{"compound": "CuI", "space_group": "P-3m1", "method": "r²SCAN+rVV10", "volume [Å³/atom]": 26, "expt.": "CuI (F-43m): volume 29.08 Å³/atom (diffraction)"}